Computed values

PBEsol predicts that ClF4K (I4/mcm, tetragonal) has an elastic constant C33 of 37.36 GPa, an elastic constant C44 of 9.67 GPa, a Poisson's ratio (Hill average) of 0.325, a longitudinal speed of sound in a polycrystal of 3.618 km/s, a transverse speed of sound in a polycrystal of 1.843 km/s and an elastic Debye temperature of 240.0 K. r2SCAN+rVV10 predicts that HfTe2 (P63mc, hexagonal) has an elastic constant C33 of 33.12 GPa, an elastic constant C44 of 8.32 GPa and a Poisson's ratio (Hill average) of 0.233. r2SCAN predicts that GaN4Sc3 (P4/mmm, tetragonal) has an elastic constant C33 of 386.6 GPa, an elastic constant C44 of 169.7 GPa, a Poisson's ratio (Hill average) of 0.205, a longitudinal speed of sound in a polycrystal of 9.208 km/s, a transverse speed of sound in a polycrystal of 5.612 km/s and an elastic Debye temperature of 828.5 K. r2SCAN gives AlCu2GaO4 (P-3m1, trigonal) an elastic constant C33 of 557.0 GPa and an elastic constant C44 of 36.85 GPa. PBE+D3 predicts that CuPt-ordered AlInP2 (R3m, rhombohedral) has an elastic constant C33 of 142.2 GPa, an elastic constant C44 of 33.05 GPa, a Poisson's ratio (Hill average) of 0.276, a Vickers hardness (empirical estimate) of 5.737 GPa, a longitudinal speed of sound in a polycrystal of 5.800 km/s and a transverse speed of sound in a polycrystal of 3.227 km/s. GFN1-xTB (tight binding) gives PbSi11 (P3m1, trigonal) an elastic constant C33 of 132.8 GPa, an elastic constant C44 of 27.50 GPa, a Poisson's ratio (Hill average) of 0.302, a longitudinal speed of sound in a polycrystal of 6.093 km/s, a transverse speed of sound in a polycrystal of 3.246 km/s and an elastic Debye temperature of 377.7 K. As measured, O2Sn (P42/mnm) has a C33 of 449.6 GPa (single crystal), a C44 of 103.1 GPa (cassiterite (rutile structure), 298 K), a Poisson's ratio of 0.29 (298 K), a longitudinal speed of sound of 7.02 km/s (rutile), a transverse speed of sound of 3.809 km/s (single crystal, Voigt-Reuss-Hill average of ultrasonic elastic constants) and a Debye temperature of 570 K. r2SCAN gives rutile O2Sn (P42/mnm, tetragonal) an elastic constant C33 of 437.2 GPa, an elastic constant C44 of 99.43 GPa, a Poisson's ratio (Hill average) of 0.295, a longitudinal speed of sound in a polycrystal of 7.000 km/s, a transverse speed of sound in a polycrystal of 3.772 km/s and an elastic Debye temperature of 546.2 K. Experiment gives InP (zincblende, F-43m) a Poisson's ratio of 0.37 (single crystal, 300 K, stress and strain within (111) plane, derived from measured elastic constants, ultrasound velocity), a Knoop hardness of 401 kgf/mm², a longitudinal speed of sound of 5.13 km/s (300 K) and a transverse speed of sound of 3.103 km/s (300 K, one of two shear modes). PBE predicts that InP (R-3m, rhombohedral) has an elastic constant C33 of 128.8 GPa, an elastic constant C44 of 24.92 GPa, a Poisson's ratio (Hill average) of 0.258, a Vickers hardness (empirical estimate) of 4.511 GPa, a longitudinal speed of sound in a polycrystal of 4.494 km/s and a transverse speed of sound in a polycrystal of 2.566 km/s. PBE predicts that LaAuIn (P-62m) has an elastic constant C33 of 99.45 GPa, an elastic constant C44 of 38.74 GPa, a Poisson's ratio (Hill average) of 0.309, a longitudinal speed of sound in a polycrystal of 3.388 km/s, a transverse speed of sound in a polycrystal of 1.780 km/s and an elastic Debye temperature of 200.3 K. Experimentally, AlN (P63mc) has a C33 of 398 GPa (wurtzite) and a C44 of 118 GPa. PBE predicts that wurtzite AlN has an elastic constant C33 of 355.8 GPa and an elastic constant C44 of 112.2 GPa. PBEsol predicts that K4PbP2 (R-3m) has an elastic constant C33 of 24.06 GPa, an elastic constant C44 of 7.05 GPa, a Poisson's ratio (Hill average) of 0.276, a longitudinal speed of sound in a polycrystal of 3.013 km/s, a transverse speed of sound in a polycrystal of 1.676 km/s and an elastic Debye temperature of 166.8 K. PW91 gives GeSi (I-4m2, tetragonal) an elastic constant C33 of 128.5 GPa, an elastic constant C44 of 64.87 GPa, a Poisson's ratio (Hill average) of 0.208, a Vickers hardness (empirical estimate) of 8.150 GPa, a longitudinal speed of sound in a polycrystal of 6.224 km/s and a transverse speed of sound in a polycrystal of 3.779 km/s. Experimentally, unstrained As2SnZn (I-42d) has a transverse speed of sound of 2.49 km/s and a Debye temperature of 271.1 K (low-temperature limit). WC predicts that As2SnZn (I-42d, tetragonal) (same cell size and shape as ZnGeAs2) has an elastic constant C33 of 124.1 GPa, an elastic constant C44 of 38.16 GPa, a Poisson's ratio (Hill average) of 0.368, a longitudinal speed of sound in a polycrystal of 4.786 km/s, a transverse speed of sound in a polycrystal of 2.189 km/s and an elastic Debye temperature of 259.1 K. PBE predicts that LaNaO6Zr2 (P4/mmm, tetragonal) has an elastic constant C33 of 315.6 GPa, an elastic constant C44 of 56.45 GPa, a Poisson's ratio (Hill average) of 0.293, a longitudinal speed of sound in a polycrystal of 7.059 km/s, a transverse speed of sound in a polycrystal of 3.818 km/s and an elastic Debye temperature of 524.4 K. optB88-vdW gives 2H-Te2W an elastic constant C33 of 75.83 GPa, an elastic constant C44 of 24.97 GPa and a Poisson's ratio (Hill average) of 0.233. PBE gives AuGaTe2 (R3m, rhombohedral) an elastic constant C33 of 66.76 GPa, an elastic constant C44 of 12.15 GPa, a Poisson's ratio (Hill average) of 0.377, a longitudinal speed of sound in a polycrystal of 2.981 km/s, a transverse speed of sound in a polycrystal of 1.325 km/s and an elastic Debye temperature of 139.9 K. r2SCAN+D3(BJ) predicts that Be2BiI (P3m1, trigonal) has an elastic constant C33 of 26.67 GPa, an elastic constant C44 of 6.38 GPa and a Poisson's ratio (Hill average) of 0.304. PBE gives O6TeW (P4mm, tetragonal) an elastic constant C33 of 352.8 GPa, an elastic constant C44 of 68.66 GPa, a Poisson's ratio (Hill average) of 0.240, a longitudinal speed of sound in a polycrystal of 7.364 km/s, a transverse speed of sound in a polycrystal of 4.309 km/s and an elastic Debye temperature of 590.6 K. PBE+D3(BJ) gives GeSSe (P-3m1, trigonal) an elastic constant C33 of 33.12 GPa and an elastic constant C44 of 10.37 GPa. rev-vdW-DF2 gives 3R-WS2 (R3m) an elastic constant C33 of 46.94 GPa and an elastic constant C44 of 16.98 GPa. In experiments on AlCuTe2 (I-42d), the Debye temperature is 303 K (chalcopyrite). PBEsol gives chalcopyrite AlCuTe2 an elastic constant C33 of 79.69 GPa, an elastic constant C44 of 34.47 GPa, a Poisson's ratio (Hill average) of 0.307, a longitudinal speed of sound in a polycrystal of 4.149 km/s, a transverse speed of sound in a polycrystal of 2.189 km/s and an elastic Debye temperature of 243.4 K. PBEsol predicts that MgO2Zn (P3m1, trigonal) has an elastic constant C33 of 169.5 GPa, an elastic constant C44 of 43.11 GPa, a Poisson's ratio (Hill average) of 0.352, a longitudinal speed of sound in a polycrystal of 6.635 km/s, a transverse speed of sound in a polycrystal of 3.167 km/s and an elastic Debye temperature of 465.4 K. rev-vdW-DF2 predicts that NbS4Ta (P-6m2, hexagonal) has an elastic constant C33 of 58.01 GPa and an elastic constant C44 of 19.16 GPa. GFN1-xTB (tight binding) gives TaSi5C6 (P3m1) an elastic constant C33 of 389.9 GPa, an elastic constant C44 of 74.58 GPa, a Poisson's ratio (Hill average) of 0.271, a longitudinal speed of sound in a polycrystal of 8.336 km/s, a transverse speed of sound in a polycrystal of 4.673 km/s and an elastic Debye temperature of 681.8 K. optB88-vdW predicts that WMo3Te8 (P-6m2) has an elastic constant C33 of 40.27 GPa and an elastic constant C44 of 13.03 GPa. PBEsol predicts that AlCu2InO4 (P-3m1, trigonal) has an elastic constant C33 of 451.1 GPa, an elastic constant C44 of 24.46 GPa, a Poisson's ratio (Hill average) of 0.356, a longitudinal speed of sound in a polycrystal of 6.060 km/s, a transverse speed of sound in a polycrystal of 2.867 km/s and an elastic Debye temperature of 422.3 K. PBEsol gives Zn2SeS (P-4m2) an elastic constant C33 of 97.94 GPa, an elastic constant C44 of 43.06 GPa, a Poisson's ratio (Hill average) of 0.311, a longitudinal speed of sound in a polycrystal of 4.851 km/s, a transverse speed of sound in a polycrystal of 2.542 km/s and an elastic Debye temperature of 308.3 K. PBE gives LaSc2S4Cl (P4/mmm) an elastic constant C33 of 76.02 GPa, an elastic constant C44 of 7.44 GPa, a Poisson's ratio (Hill average) of 0.370, a longitudinal speed of sound in a polycrystal of 5.261 km/s, a transverse speed of sound in a polycrystal of 2.387 km/s and an elastic Debye temperature of 261.3 K. PBEsol gives 4H-ZnS (P63mc) (started as P63mc (form 2)) an elastic constant C33 of 144.6 GPa, an elastic constant C44 of 29.37 GPa and an energy relative to the P63mc (form 1) structure of 0.44 meV/atom. r2SCAN gives F2STi (P4/mmm, tetragonal) (remark: doubtful) an elastic constant C33 of 309.7 GPa. revPBE gives InN2Sc (R-3m, rhombohedral) an elastic constant C33 of 330.0 GPa and an elastic constant C44 of 77.02 GPa. Experiment gives ZnTe (F-43m) a Poisson's ratio of 0.3 (isotropic average of measured elastic constants) and a longitudinal speed of sound of 3.8 km/s (298 K). Experiment gives ZnTe (cubic, F-43m) a Debye temperature of 225 K (single crystal). PBE+D3(BJ) gives wurtzite ZnTe (P63mc) an elastic constant C33 of 94.89 GPa, an elastic constant C44 of 18.38 GPa, a Poisson's ratio (Hill average) of 0.305, a longitudinal speed of sound in a polycrystal of 3.764 km/s, a transverse speed of sound in a polycrystal of 1.993 km/s and an elastic Debye temperature of 217.1 K.